DFT results

tetragonal Pb<sub>4</sub>MgS<sub>3</sub>Se<sub>2</sub> (I4mm, #107) | r²SCAN | V/N 26 Å3/atom
rhombohedral MgPO<sub>3</sub> (R-3, #148) | SevenNet-0 (machine-learned potential) | V/N 10 Å3/atom
orthorhombic CaAg<sub>2</sub>GeS<sub>4</sub> (I222, #23) | GGA-PBEsol | V/N 21 Å3/atom
cubic SrYAl<sub>4</sub> (F-43m, #216) | r²SCAN | V/N 22 Å3/atom
orthorhombic TaMo<sub>5</sub> (Cmmm, #65) | OFR2 | V/N 16 Å3/atom
tetragonal LaPtGe<sub>2</sub>Si (I4mm, #107) | AM05 | V/N 19 Å3/atom
tetragonal TiZr<sub>2</sub>Zn<sub>3</sub> (P4/mmm, #123) | GGA-PBEsol | V/N 17 Å3/atom
tetragonal BeCdGe<sub>2</sub>As<sub>4</sub> (I-4, #82), [001] axis strained uniaxially by +2% | GGA-PBEsol | V/N 22 Å3/atom
tetragonal CuAgMnSbS<sub>4</sub> (I-4, #82) | r²SCAN | V/N 22 Å3/atom
tetragonal Cu<sub>2</sub>ZnPbTe<sub>4</sub> (I-42m, #121) | GGA-PBEsol | V/N 29 Å3/atom
idealized high-cristobalite GaPO<sub>4</sub> | optB86b-vdW | V/N 19 Å3/atom [experiment: GaPO4 (P3121): volume 12.60 Å³/atom (173 K, diffraction)]
rhombohedral ordered AlP<sub>0.5</sub>As<sub>0.5</sub> (R-3m, #166), biaxial ε<sub>∥</sub> = +0.8%, (0001) plane | GGA-PBEsol | V/N 17 Å3/atom
rhombohedral GdScO<sub>2</sub> (R-3m, #166), at 8 GPa | SCAN+rVV10 | V/N 16 Å3/atom
trigonal Ga<sub>3</sub>AlN<sub>3</sub>As (P3m1, #156) | LDA | V/N 13 Å3/atom
orthorhombic SrZnO<sub>2</sub> (Pnma, #62) | LDA (remark: doubtful: this method may have relaxed the cell to another structure than the given one) | V/N 13 Å3/atom [experiment: volume 13.90 Å³/atom (diffraction)]
tetragonal HfGaSe (P4/nmm, #129) | HSE | V/N 19 Å3/atom